First-principles data

DFT-HSE06 run on double perovskite Sr2AlTaO6, under 2.5 GPa pressure finished: lattice constant a = 7.751 Å, density = 6.835 g/cm³, mean distance to the nearest neighbour = 2.078 Å, shortest distance from Sr to its first shell of neighbours = 2.741 Å, longest distance from Sr to its first shell of neighbours = 2.741 Å, change in volume = -1.284 % [experiment: Sr2AlTaO6 (double perovskite, Fm-3m) at ambient pressure: a = 7.791 Å]
DFT-r2SCAN run on LiAgSO4 (space group I-4, No. 82) finished: lattice constant a = 5.098 Å, lattice constant c = 7.490 Å, density = 3.597 g/cm³, mean distance to the nearest neighbour = 1.679 Å
DFT-r2SCAN run on Y2ZrN3 (space group I4/mmm, No. 139) finished: lattice constant a = 3.386 Å, lattice constant c = 14.30 Å, density = 6.299 g/cm³, mean distance to the nearest neighbour = 2.316 Å
DFT-r2SCAN run on LiHfIrSi (space group F-43m, No. 216) finished: lattice constant a = 6.141 Å, density = 11.63 g/cm³, mean distance to the nearest neighbour = 2.659 Å
DFT-r2SCAN run on thortveitite (Sc2Si2O7) (space group C2/m), -3% biaxial strain in the (100) plane finished: lattice constant a = 6.638 Å, lattice constant b = 8.244 Å, lattice constant c = 4.548 Å, density = 3.512 g/cm³, mean distance to the nearest neighbour = 1.699 Å, shortest distance from O to its first shell of neighbours = 1.613 Å [experiment: Sc2Si2O7 (C2/m): a = 6.505, b = 8.501, c = 4.68 Å (295 K, powder X-ray diffraction, on the paper's own axes); unstrained Sc2Si2O7 (C2/m): density = 3.39 g/cm³]
DFT-HSE06 run on MgHgBeS3 (space group Imm2, No. 44), (001) plane strained biaxially by -4.5% finished: lattice constant a = 3.625 Å, lattice constant b = 3.646 Å, lattice constant c = 17.82 Å, density = 4.655 g/cm³, mean distance to the nearest neighbour = 2.287 Å, shortest distance from Hg to its first shell of neighbours = 2.519 Å
DFT-r2SCAN run on In2Se5 (space group I4/m, No. 87) finished: lattice constant a = 7.470 Å, lattice constant c = 7.045 Å, density = 5.276 g/cm³, mean distance to the nearest neighbour = 2.635 Å
DFT-HSE06 run on Na2GeBr4 (space group Cmmm, No. 65) finished: lattice constant a = 8.556 Å, lattice constant b = 12.00 Å, lattice constant c = 4.138 Å, density = 3.424 g/cm³, mean distance to the nearest neighbour = 2.873 Å, mean distance from Br to its 4 nearest neighbours = 2.933 Å
DFT-r2SCAN run on InSb finished: lattice constant a = 6.557 Å, density = 5.574 g/cm³, mean distance to the nearest neighbour = 2.839 Å, mean distance from In to its 4 nearest neighbours = 2.839 Å [experiment: a = 6.465 Å (zincblende), density = 5.775 g/cm³ (298 K)]
DFT-r2SCAN run on Mg4RhAg (space group P4/mmm, No. 123), under 3 GPa pressure finished: lattice constant a = 3.233 Å, lattice constant c = 9.890 Å, density = 4.948 g/cm³, mean distance to the nearest neighbour = 2.733 Å, shortest distance from Rh to its first shell of neighbours = 2.669 Å, longest distance from Rh to its first shell of neighbours = 2.669 Å
DFT-r2SCAN run on CrRh4CuGa2 (space group P4/mmm, No. 123), under 10 GPa pressure finished: lattice constant a = 4.146 Å, lattice constant c = 5.922 Å, density = 10.88 g/cm³, mean distance to the nearest neighbour = 2.547 Å, shortest distance from Cu to its first shell of neighbours = 2.548 Å, longest distance from Cu to its first shell of neighbours = 2.548 Å
DFT-r2SCAN run on ordered Sc0.4In0.2Al0.4N (space group R-3m, No. 166) finished: lattice constant a = 3.085 Å, lattice constant c = 37.90 Å, density = 5.243 g/cm³, mean distance to the nearest neighbour = 2.154 Å, shortest distance from In to its first shell of neighbours = 2.292 Å, longest distance from In to its first shell of neighbours = 2.292 Å
DFT-r2SCAN run on cubic BaZrO3 (space group Pm-3m) finished: lattice constant a = 4.205 Å, density = 6.176 g/cm³, mean distance to the nearest neighbour = 2.277 Å, shortest distance from Zr to its first shell of neighbours = 2.103 Å, longest distance from Zr to its first shell of neighbours = 2.103 Å [experiment: a = 4.191 Å (cubic perovskite, 298 K, X-ray diffraction), density = 6.232 g/cm³ (perovskite type, X-ray cell volume)]
r²SCAN+rVV10 run on BiScSeTe2 (space group R-3m) finished: lattice constant a = 4.155 Å, lattice constant c = 61.31 Å, density = 6.393 g/cm³, mean distance to the nearest neighbour = 2.918 Å
DFT-r2SCAN run on RbCdSbBr3Cl3 (space group P1, No. 1), under uniaxial strain of +0.8% in the [100] direction finished: lattice constant a = 7.085 Å, lattice constant b = 7.056 Å, lattice constant c = 7.347 Å, density = 3.472 g/cm³, mean distance to the nearest neighbour = 2.766 Å, shortest distance from Sb to its first shell of neighbours = 2.668 Å
DFT-PBEsol run on RbCeS2 (space group R-3m) finished: lattice constant a = 4.170 Å, lattice constant c = 22.68 Å, density = 4.226 g/cm³, mean distance to the nearest neighbour = 2.954 Å, shortest distance from Rb to its first shell of neighbours = 3.322 Å, longest distance from Rb to its first shell of neighbours = 3.322 Å [experiment: a = 4.246, c = 22.8 Å (α-NaFeO2 type, X-ray diffraction)]